First-principles data

CdMnSe₂ in Pm, no. 6, (100) in-plane biaxial strain of +3% by r²SCAN → net magnetic moment 0.0 μB/atom
Ti₂NbVO₈ in Pmmm, no. 47, (100) in-plane biaxial strain of +2% by DFT-LDA → net magnetic moment 0.1 μB/atom
ZrVS₂Se₂, atomically thin sheet by GGA-PBEsol (remark: doubtful) → net magnetic moment 0.2 μB/atom
TiCrCo₄ in F4̄3m, no. 216, (001) in-plane biaxial strain of -2.25% by GGA-PBE → net magnetic moment 1.1 μB/atom
VMn2O6 in Cmce by r²SCAN → net magnetic moment 0.8 μB/atom
K2NaMn2F7 in I4/mmm by PBE+U → net magnetic moment 0.0 μB/atom
CrMn2GaN in P4/mmm by rVV10 → net magnetic moment 0.4 μB/atom
CrPtS₄ in P2/m, no. 10 by vdW-DF-cx → net magnetic moment 0.4 μB/atom
Gd5Ir2Zn4 in Pbam by PBE+U → net magnetic moment 3.3 μB/atom
ZrCrN₂ in P4/mmm, no. 123 by PW91 → net magnetic moment 0.7 μB/atom
VPBr, atomically thin sheet, in-plane strain: -1%, biaxial by r²SCAN (remark: doubtful) → net magnetic moment 0.2 μB/atom
BaYMn₂O₅ in P4/mmm, no. 123 by r²SCAN (remark: not the ground state) → net magnetic moment 1.0 μB/atom; vs experimental value: BaYMn2O5 (P4/nmm): saturation moment per atom = 0.1056 μB (powder, magnetization)
Co2ZnSn in P4/mmm, spins ferromagnetic by MS2 → net magnetic moment 0.3 μB/atom
rutile VO2 in P42/mnm, +1.5% shear strain between [001] and [110] by GGA-PBE → net magnetic moment 0.3 μB/atom
CdCo₃O₄ in P3m1, no. 156 by r²SCAN → net magnetic moment 1.1 μB/atom
Fe2PtPd3Ni2 in Pmm2, +1.6% biaxial strain in the (001) plane by GGA-PBEsol → net magnetic moment 1.1 μB/atom
CoCu in R3̄m, no. 166 by GGA-PBEsol → net magnetic moment 0.8 μB/atom
VSnSe₄ in P3m1, no. 156, (0001) in-plane biaxial strain of -2% by PBE+D3(BJ) → net magnetic moment 0.2 μB/atom
FeCo2 in R3m by GGA-PBEsol → net magnetic moment 1.8 μB/atom
Lu₂MnIn₈ in P4/mmm, no. 123 by GGA-PBE → net magnetic moment 0.0 μB/atom
CoZnO₃ in R3̄, no. 148, uniaxially strained by +0.5% along [0001] by GGA-PBEsol → net magnetic moment 0.2 μB/atom
GdNiGa₂ in Cmmm, no. 65 by WC → net magnetic moment 1.8 μB/atom
NaVS2 in P-3m1 by r²SCAN → net magnetic moment 0.5 μB/atom
full-Heusler MnPd₂Sb by rSCAN → net magnetic moment 1.1 μB/atom; vs experimental value: saturation moment per atom = 1.1 μB (powder)
TiCoAl₂ in Fm3̄m, no. 225 by r²SCAN → net magnetic moment 0.4 μB/atom
Ca₂TiCrO₆ in P4/mmm, no. 123, at a pressure of 8 GPa by GGA-PBEsol → net magnetic moment 0.2 μB/atom
SbVSe₄ in P6̄m2, no. 187, +3% biaxial strain in (112̄0), no Poisson relaxation by DFT-LDA → net magnetic moment 0.2 μB/atom
V₂Fe₂₁P₆ in Fm3̄m, no. 225 by GGA-PBE → net magnetic moment 1.2 μB/atom
LaMnSi in P4/nmm, spins alternating (100) planes by r²SCAN → net magnetic moment 0.0 μB/atom; vs experimental value: LaMnSi (PbFCl type, P4/nmm): saturation moment per atom = 0.08 μB
Fe₂Co₅ in I4/mmm, no. 139, (001) in-plane biaxial strain of -1.5% by DFT-LDA (remark: doubtful) → net magnetic moment 0.3 μB/atom
CrZrCN in R3m, -1.5% biaxial strain in the (0001) plane by r2SCAN+rVV10 (remark: not the ground state) → net magnetic moment 0.7 μB/atom
CoAg in P6̄m2, no. 187, AFM, alternating (0001) planes by revPBE → net magnetic moment 0.0 μB/atom